{"formula": "monoclinic Ba₂BiNbO₆", "sg": "C2/m", "case": "(010) slab, film 6.0 angstroms in thickness", "experiment": "Ba2BiNbO6 (double perovskite, R-3): band gap = 2.8 eV (film, 300 K, UV-vis-NIR absorption)", "xc": "HSE", "calculated band gap [eV]": 4.31}
{"formula": "tetragonal LaSiZr", "sg": "P4/nmm", "xc": "sX-LDA", "calculated band gap [eV]": 0.00}
{"formula": "monoclinic BaSe₆Ta₂", "sg": "C2/m", "xc": "DD-RSH-CAM", "calculated band gap [eV]": 1.46}
{"formula": "cubic IrRuSc₂", "sg": "Fm-3m", "xc": "DFT-LDA", "calculated band gap [eV]": 0.00}
{"formula": "Y2ZrIr3", "sg": "P63/mmc", "case": "(10-10) surface, 9.8 Å film", "xc": "r²SCAN", "calculated band gap [eV]": 0.00}
{"formula": "W2Co2NiRh", "sg": "C2", "xc": "HSE", "calculated band gap [eV]": 0.00}
{"formula": "monoclinic NiRh₄Zn", "sg": "C2/m", "case": "(100) slab, film 13.0 angstroms in thickness", "xc": "GGA-PBEsol", "calculated band gap [eV]": 0.00}
{"formula": "BeZnSn2As4", "sg": "I-42m", "case": "(100) surface, 14.4 Å film", "xc": "HSEsol", "calculated band gap [eV]": 0.29}
{"formula": "rhombohedral Ag₃Bi₃S₈Zr", "sg": "R-3m", "xc": "WC", "calculated band gap [eV]": 0.61}
{"formula": "orthorhombic CuGaSrZn₂", "sg": "Imm2", "xc": "HSE", "calculated band gap [eV]": 0.00}
{"formula": "monoclinic In₃Pd₂Sr₂", "sg": "C2/m", "xc": "HSE", "calculated band gap [eV]": 0.00}
{"formula": "MnNi₅", "case": "film with its surfaces parallel to the (10-10) planes, film thickness ca. 7 Å, Miller–Bravais indices {11-20} in the hexagonal parent, Pd substitution at the outermost Ni positions", "xc": "HISS", "calculated band gap [eV]": 0.00}
{"formula": "L12 Ir₃Ta", "case": "(311) slab, film 4.7 angstroms in thickness", "xc": "DFT-LDA", "calculated band gap [eV]": 0.00}
{"formula": "Ni7Al", "sg": "I4/mmm", "xc": "HSE", "calculated band gap [eV]": 0.00}
{"formula": "HgZnSe2", "case": "(100) film, about 11 Å thick ({10-10} on the underlying hexagonal axes)", "xc": "HSE", "calculated band gap [eV]": 1.75}
{"formula": "tetragonal Co₂PtSi₂", "sg": "P4/mbm", "xc": "GGA-PBEsol", "calculated band gap [eV]": 0.00}
{"formula": "rhombohedral BiSbSeTe₂", "sg": "R-3m", "case": "ultrathin sheet, 1-layer slab", "xc": "DFT-LDA", "calculated band gap [eV]": 0.65}
{"formula": "tetragonal Ir₅Rh₄", "sg": "I4/mmm", "case": "(100) slab, film 8.1 angstroms in thickness", "xc": "HISS", "calculated band gap [eV]": 0.00}
{"formula": "Fe₄Zn₃", "case": "film with its surfaces parallel to the (001) planes, thickness ≈ 10 Å, indexed as {100} in the underlying cubic cell, In substituted for the outermost Zn", "xc": "r²SCAN", "calculated band gap [eV]": 0.00}
{"formula": "In3P2As", "sg": "I-4m2", "xc": "mTASK", "calculated band gap [eV]": 1.39}
{"formula": "Bi₂La₃Se", "case": "film with its surfaces parallel to the (10-10) planes, thickness t ≈ 12 Å (ordered-cell indices)", "xc": "DFT-LDA", "calculated band gap [eV]": 0.00}
{"formula": "orthorhombic Ag₂ScZn", "sg": "Cmcm", "case": "(001) slab, film 4.6 angstroms in thickness", "xc": "r²SCAN", "calculated band gap [eV]": 0.00}
{"formula": "trigonal bismuth(III) fluoride", "case": "(0001) slab, film 3.6 angstroms in thickness", "xc": "HISS", "calculated band gap [eV]": 5.71}
{"formula": "monoclinic BiLi₆Sb", "sg": "C2/m", "xc": "vdW-DF2", "calculated band gap [eV]": 0.67}